Simulation summary

Formula & Symmetry & Case & Theory & Remark & Top optical phonon [cm⁻¹] & experimental value \\
\hline
cadmium thiogallate & Fd$\bar{3}$m, cubic & on the lattice of CdAl2S4 & DFT (PBEsol) & without LO-TO splitting & 410 & unstrained CdGa2S4 (I-4): highest zone-centre phonon 363 cm⁻¹ (single crystal, room-temperature Raman) \\
antiperovskite Cr$_{3}$GaN & - & -3.6% biaxial strain in the (001) plane, other dimensions held & SevenNet-0 (machine-learned potential) & without LO-TO splitting & 757 & - \\
In4SbAs3 & P-43m & +1% biaxial strain in the (001) plane & MACE-MPA-0 (machine-learned potential) & without LO-TO splitting & 196 & - \\
cesium dichloroiodide & R$\bar{3}$m, rhombohedral & +1.5% shear strain between [0001] and [1-100] & DFT (PBEsol) & without LO-TO splitting & 264 & - \\
Mo5B6 & Cmmm & - & SevenNet-0 (machine-learned potential) & without LO-TO splitting & 726 & - \\
Zn2In2O5 & P63/mmc & - & DFT (PBE) & without LO-TO splitting & 649 & - \\
Cd$_{2}$ZnSeTe$_{2}$ & P3m1, trigonal & - & DFT (PBEsol) & without LO-TO splitting & 216 & - \\
alpha-Sn & Fd-3m & +1.5% biaxial strain in the (001) plane & PET-OMat-S (machine-learned potential) & without LO-TO splitting & 176 & Sn (diamond cubic (alpha-Sn), Fd-3m): highest zone-centre phonon 198 cm⁻¹ (film, 300 K, Raman spectroscopy) \\
VWN$_{2}$ & P$\bar{3}$m1, trigonal & on the lattice of CrWN2 & DFT (PBEsol) & without LO-TO splitting & 677 & - \\
Hf2ZrTiN4 & Cm & - & PET-OMat-S (machine-learned potential) & without LO-TO splitting & 560 & - \\
half-Heusler MgPtSb & - & - & DFT (PBEsol) & without LO-TO splitting & 241 & - \\
CsCl-type ruthenium aluminide & - & +2% biaxial strain in the (111) plane, other dimensions held & DFT (PBEsol) & without LO-TO splitting & 315 & - \\